Formula & Symmetry & System & Functional & Remark & Result & experimental value \\
\hline
GeO$_{2}$ & Pna2$_{1}$ & - & HSE06 hybrid DFT & - & length of lattice vector a 5.237 Å; length of lattice vector b 7.224 Å; unit cell dimension c 5.130 Å; density 3.581 g/cm³; nearest-neighbor distance averaged over all atoms 1.738 Å & GeO2 (phase not stated): density = 4.228 g/cm³ (298 K) \\
Sr2ZnGa3 & Pmm2 & - & r2SCAN meta-GGA & - & density 4.845 g/cm³; nearest-neighbor distance averaged over all atoms 2.813 Å; length of lattice vector a 4.321 Å; length of lattice vector b 4.735 Å; unit cell dimension c 7.534 Å; mean bond length between the Zn site and its 3 nearest neighbours 2.504 Å & - \\
NaLiSrSiO$_{4}$ & I$\bar{4}$ & (001)-plane biaxial strain: -3% & r2SCAN meta-GGA & - & length of lattice vector a 5.187 Å; unit cell dimension c 6.981 Å; density 3.706 g/cm³; nearest-neighbor distance averaged over all atoms 1.855 Å; min. Si–1NN distance 1.638 Å; longest Si–neighbour distance in the first coordination sphere 1.638 Å & - \\
HfPt$_{2}$Se$_{6}$ & R$\bar{3}$ & - & r2SCAN+D3(BJ) & without LO-TO splitting & highest optical phonon frequency at Γ 233 cm-1 & - \\
2H-TaS$_{2}$ & P6$_{3}$/mmc & (0001)-plane biaxial strain: +1.5% & r2SCAN+D3(BJ) & - & cell volume per atom 19.8 Å³ per atom & unstrained TaS2 (P63/mmc): volume = 19.18 Å³/atom (diffraction) \\
LaBiGa2O6 & R3 & - & CAM-B3LYP+SOC & - & minimum optical phonon frequency ω$_{min}$ at the Γ point (imaginary modes negative) 75.01 cm-1 & - \\
La$_{2}$RuSe & P4/mmm & - & r2SCAN meta-GGA & - & density 7.061 g/cm³; nearest-neighbor distance averaged over all atoms 2.942 Å; length of lattice vector a 4.278 Å; unit cell dimension c 5.884 Å; mean bond length between the Ru site and its 6 nearest neighbours 2.997 Å & - \\
SrAl$_{2}$O$_{4}$ & Fd$\bar{3}$m & - & GGA-PBEsol & - & m$_{e}$* 0.34 m_e & - \\
LaPtSi$_{2}$ & R$\bar{3}$m & - & PET-OMAD-S (machine-learned potential) & - & cell volume per atom 19.1 Å³ per atom & - \\
YCuSnSe$_{2}$S & Cc & (100)-plane biaxial strain: +2.4% & GW (G0W0@r2SCAN) & - & computed bandgap energy 1.72 eV & - \\
Ti6IrBi & Pm-3 & - & GGA-PBEsol & - & cell volume per atom 16.5 Å³ per atom & - \\
TaCo$_{5}$ & Cmmm & - & MACE-MPA-0 (machine-learned potential) & without LO-TO splitting & highest optical phonon frequency at Γ 240 cm-1 & - \\
Ba$_{2}$GeO$_{4}$ & I4/mmm & +1% axial strain in the [001] direction & HISS & without LO-TO splitting & highest optical phonon frequency at Γ 561 cm-1 & - \\
Ti$_{4}$PdHg & P4/mmm & using the Zr$_{4}$PdHg cell parameters & HSE06 hybrid DFT & - & computed bandgap energy 0.00 eV & - \\
SrPdO3 & C2/m & -1% biaxial strain in the (010) plane & r2SCAN meta-GGA & - & length of lattice vector a 9.577 Å; length of lattice vector b 5.471 Å; unit cell dimension c 5.282 Å; density 5.998 g/cm³; nearest-neighbor distance averaged over all atoms 2.099 Å; min. Pd–1NN distance 1.993 Å & - \\
Sc$_{2}$CuAgSn$_{2}$S$_{6}$ & Cm & +1% axial strain in the [100] direction & r2SCAN meta-GGA & - & length of lattice vector a 13.65 Å; length of lattice vector b 3.780 Å; unit cell dimension c 10.14 Å; density 4.385 g/cm³; nearest-neighbor distance averaged over all atoms 2.439 Å; min. Cu–1NN distance 2.273 Å & - \\
SnGeSi$_{4}$ & P3m1 & at 1 gigapascals & LAK & - & computed bandgap energy 0.68 eV & - \\
W$_{2}$MoSi$_{6}$ & Fmmm & - & HSE06 hybrid DFT & doubtful: it includes the strain energy of another functional's geometry & ΔE$_{f}$ -0.43 eV/atom & - \\
ScGaAlN3 & P-3m1 & - & GGA-PBEsol & - & ΔE$_{f}$ -1.14 eV/atom & - \\
Pb$_{2}$HgSn$_{3}$Se$_{6}$ & C2/m & - & rSCAN & doubtful: it includes the strain energy of another functional's geometry & ΔE$_{f}$ -0.45 eV/atom & - \\
AlBAsSb & Pmm2 & - & r2SCAN meta-GGA & - & mean density of states in a window of roughly ±0.2 eV centred on E$_{F}$ 0.036 states/eV per atom & - \\
CdHgZn2Te4 & Amm2 & - & PET-OMat-S (machine-learned potential) & - & cell volume per atom 32.9 Å³ per atom & - \\
Sc$_{2}$AlN$_{3}$ & I4/mmm & - & HSE06 hybrid DFT & - & length of lattice vector a 3.111 Å; unit cell dimension c 12.99 Å; density 4.199 g/cm³; nearest-neighbor distance averaged over all atoms 2.085 Å; min. N–1NN distance 2.063 Å; longest N–neighbour distance in the first coordination sphere 2.325 Å & - \\
Al$_{3}$BP$_{3}$As & Pmm2 & (001)-plane biaxial strain: -1% & PET-OMat-S (machine-learned potential) & - & Tr(κ$_{L}$)/3 at 300 K 31.23 W/m-K; direction-averaged lattice contribution to the thermal conductivity at 300 K with every element isotopically pure 31.33 W/m-K & - \\
Hf$_{6}$PtAl$_{2}$ & P$\bar{6}$2m & (11$\bar{2}$0)-plane biaxial strain: -2% & SevenNet-0 (machine-learned potential) & - & E(ε) − E(0) 3.928 meV atom⁻¹; mean in-plane stress (negative in compression) -1.649 GPa & - \\
Ba$_{2}$MoCuN & P4/mmm & - & MACE-MPA-0 (machine-learned potential) & without LO-TO splitting & highest optical phonon frequency at Γ 466 cm-1 & - \\
Mg$_{4}$ZnS$_{2}$Se$_{3}$ & Imm2 & - & GGA-PBEsol & - & cell volume per atom 23.9 Å³ per atom & - \\
MgScCu$_{4}$ & F$\bar{4}$3m & - & WC & - & computed bandgap energy 0.00 eV & - \\
Rb2Au2SeS3 & Amm2 & - & WC & - & ΔE$_{f}$ -0.62 eV/atom & - \\
Hf$_{2}$GaSb$_{3}$ & P$\bar{4}$m2 & - & HSE06 hybrid DFT & - & cell volume per atom 22.0 Å³ per atom & - \\
Al$_{3}$Sn & Pm$\bar{3}$m & - & WC & doubtful & average electron speed at the Fermi level 10.47 10⁵ m/s & - \\
Ca$_{2}$CuAl$_{7}$ & P4mm & - & r2SCAN meta-GGA & - & ΔE$_{f}$ -0.29 eV/atom & - \\